- Sr4AsNbO8 (C2/m): DFT (PBE) volume 15 Å³/atom
- MnPd2 (Pnma): DFT (PBEsol) volume 14 Å³/atom
- Ga2PAs (P3m1): PBE+D3(BJ) volume 22 Å³/atom
- Pt5SSe5Te4 (P3m1), (0001)-plane biaxial strain: -1%: PBE+D3(BJ) volume 21 Å³/atom
- Pt4Au3Ag2Sn3 (P-3m1), under 9 GPa: DFT (PBEsol) volume 17 Å³/atom
- Cd3SSe2 (R3), +3% biaxial strain in the (0001) plane: DFT (PBEsol) volume 28 Å³/atom
- Cu2NiBi (Fm-3m): DFT (PBEsol) volume 15 Å³/atom
- Mg3PAs (Cmme), (100)-plane biaxial strain: -1%: PET-OMAD-S+D3(BJ) (machine-learned potential) volume 21 Å³/atom
- NaLiFe2F6 (Amm2), ferromagnetic: DFT (PBEsol) volume 11 Å³/atom
- Ga3B2N5 (I-4m2): PET-OMat-S (machine-learned potential) volume 9 Å³/atom
- SiC (P63mc): GFN1-xTB (tight binding) volume 11 Å³/atom; vs lab value: SiC (R3m): volume 10.33 Å³/atom (diffraction)
- Ba2LaSbO6 (R-3), (0001)-plane biaxial strain: -2%: PET-OMat-S (machine-learned potential) volume 16 Å³/atom
- La4PO4Cl (C2/m): DFT (PBE) volume 21 Å³/atom
- B2 AlCo: PET-OMAD-S (machine-learned potential) volume 11 Å³/atom
- MgSnO2 (P3m1): SevenNet-0 (machine-learned potential) volume 17 Å³/atom
- sarcopside-type Ni3P2O8 (P21/c): PBE+U volume 11 Å³/atom; vs lab value: volume 10.65 Å³/atom (diffraction)